DFT results

When Cu3IrAl8 in Pm-3m is calculated with PET-OMat-S (machine-learned potential), the longitudinal speed of sound in a polycrystal is 5.450 km/s, the transverse speed of sound in a polycrystal is 2.662 km/s and the elastic Debye temperature is 350.2 K.

When Gd2S3-type O3Y2 is calculated with HSE, the volume is 13 Å³/atom. Experimentally, O3Y2 (Ia-3) has a volume of 14.89 Å³/atom (diffraction).

When tetragonal AlAu6Zr in P4/mmm, #123 is calculated with r²SCAN, the calculated band gap is 0.0 eV.

We ran HSEsol on orthorhombic Lu2S3 in Pnma, #62 and found that its calculated band gap is 1.4 eV. In experiments on Lu2S3 (corundum, R-3c), the band gap is 3.18 eV.

We ran LDA on tetragonal GaMgPt6 in P4/mmm, #123 and found that its density of states within about 0.2 eV of the Fermi level is 0.672 states/eV per atom.

When tetragonal CaSnTe2 in P4/mmm, #123 is calculated with PET-MAD-S 1.6 (machine-learned potential), the volume is 32 Å³/atom.

When trigonal Al2Mg2Te5 in P-3m1, #164 is calculated with PBEsol+D3, the calculated smallest direct gap is 0.770 eV.

When tetragonal FeNiPtTi in P4mm, #99 is calculated with rSCAN, the net magnetic moment is 0.7 μB/atom.

When CePtZn2 in Cmcm is calculated with PET-OMat-S (machine-learned potential), the lowest optical phonon at the zone centre (negative if imaginary) is 66.92 cm⁻¹.

When trigonal MoS2Te2Ti in P3m1, #156 is calculated with r²SCAN+D3(BJ), the density is 5.759 g/cm³, the mean distance to the nearest neighbour is 2.528 Å, the lattice constant a is 3.438 Å, the lattice constant c is 13.05 Å and the mean distance from the Ti site to its 3 nearest neighbours is 2.385 Å.

When tetragonal Os4Rh5 in I4/mmm, #139 (on the lattice of Os4Pt5) is calculated with AM05, the density of states within about 0.2 eV of the Fermi level is 0.909 states/eV per atom.

When CoNi3Si8 in Cmmm (+2.25% biaxial strain in the (010) plane) is calculated with r²SCAN, the volume is 13 Å³/atom.